First-principles data

KNa2P (Fm-3m) by MN15 => calculated bandgap 2.71 eV
Sr2CoZnO2Se2 (P3m1), -0.5% uniaxial strain along [11-20] by v2-sregTM (remark: not the ground state) => calculated bandgap 0.76 eV
Ba2AgAsO6 (I4/m), fixed Ba2AgSbO6 cell by BLYP => calculated bandgap 0.52 eV
Ta2Ti2GeSi (P4mm) by HSE06 hybrid DFT => calculated bandgap 0.00 eV
YTaC2 (R-3m) by TM => calculated bandgap 0.00 eV
FeWF6 (Fm-3m) by WC (remark: doubtful: the run may have ended in a false, metastable or unconverged electronic or spin state) => calculated bandgap 0.00 eV
chalcopyrite AgAlSe2 (I-42d) by DSH => calculated bandgap 2.88 eV; vs observed: band gap = 2.55 eV
CsAuCdSe2 (Cmme), +0.75% biaxial strain in the (001) plane by RS-DDH => calculated bandgap 3.14 eV
NiAs-type baria (P6_3/mmc) by B3PW91 => calculated bandgap 4.19 eV; vs observed: BaO (Fm-3m): band gap = 3.95 eV
Sc2InYN4 (Cmmm) by rMS-RPBEl => calculated bandgap 1.06 eV
orthorhombic plumbous chloride, under 4 GPa pressure by HSE06 hybrid DFT => calculated bandgap 4.69 eV; vs observed: PbCl2 (orthorhombic, Pnma) at ambient pressure: band gap = 4.88 eV (298 K)
YScAl2N4 (C2/m) by HSE06 hybrid DFT => calculated bandgap 1.87 eV